According to MACE-MPA-0 (machine-learned potential), Au2PbCO in Amm2 (remark: doubtful: it relaxed to a cell whose proportions differ from the given one's by over 8%; without LO-TO splitting) has an ω_max(Γ) of 865 cm-1.

According to non-SCC DFTB (tight binding), beta-quartz SiO2 (+1% uniaxial strain along [0001], other dimensions held) (remark: without LO-TO splitting) has an ω_max(Γ) of 1200 cm-1. As measured, unstrained SiO2 (rutile (stishovite), P42/mnm) has a highest zone-centre phonon of 967 cm⁻¹ (Raman scattering).

At the MACE-MPA-0 (machine-learned potential) level, NaAgClBr in R3m (remark: without LO-TO splitting) shows an ω_max(Γ) of 154 cm-1.

According to PBE, cubic K3Sb in Fm-3m (at 2 GPa) (remark: without LO-TO splitting) has an ω_max(Γ) of 128 cm-1.

At the PET-OMat-S (machine-learned potential) level, Pd2AgCu in Fm-3m (remark: without LO-TO splitting) shows an ω_max(Γ) of 192 cm-1.

According to PBE+D3(BJ), CuAu-ordered GaInSb2 (remark: without LO-TO splitting) has an ω_max(Γ) of 202 cm-1.

At the PBE level, In3GaP4 in P-43m (remark: without LO-TO splitting) shows an ω_max(Γ) of 317 cm-1.

According to GFN1-xTB (tight binding), 2H-SiGe (+2% uniaxial strain along [1-100]) (remark: without LO-TO splitting) has an ω_max(Γ) of 328 cm-1. In experiments on Si0.5Ge0.5 (diamond-type random alloy, Fd-3m), the highest zone-centre phonon is 490 cm⁻¹ (film, 300 K, Raman scattering).

At the PBEsol level, D019 GaTi3 in P63/mmc, #194 (remark: without LO-TO splitting) shows an ω_max(Γ) of 288 cm-1.

According to PET-OMAD-S (machine-learned potential), Zr5SiN8 in F-43m (remark: without LO-TO splitting) has an ω_max(Γ) of 795 cm-1.

At the PBE+D3(BJ) level, orthorhombic CrO3 in Ama2, #40 (+1.5% uniaxial strain along [001], other dimensions held) (remark: without LO-TO splitting) shows an ω_max(Γ) of 1049 cm-1.

According to MACE-MPA-0 (machine-learned potential), monoclinic Bi4O4SeTe in C2/m, #12 (remark: without LO-TO splitting) has an ω_max(Γ) of 412 cm-1.

At the PBE level, Mg2AgZn in Fm-3m (remark: without LO-TO splitting) shows an ω_max(Γ) of 225 cm-1.

At the PBE level, rhombohedral AlInN2 in R-3m, #166 (remark: without LO-TO splitting) shows an ω_max(Γ) of 590 cm-1.

At the PET-OMAD-S (machine-learned potential) level, 2H delafossite InCuO2 (remark: without LO-TO splitting) shows an ω_max(Γ) of 706 cm-1. In experiments on InCuO2 (3-layer polytype, R-3m), the highest zone-centre phonon is 678 cm⁻¹ (powder, Raman).

According to GFN1-xTB (tight binding), trigonal Bi3Te2Se in P3m1, #156 (remark: without LO-TO splitting) has an ω_max(Γ) of 204 cm-1.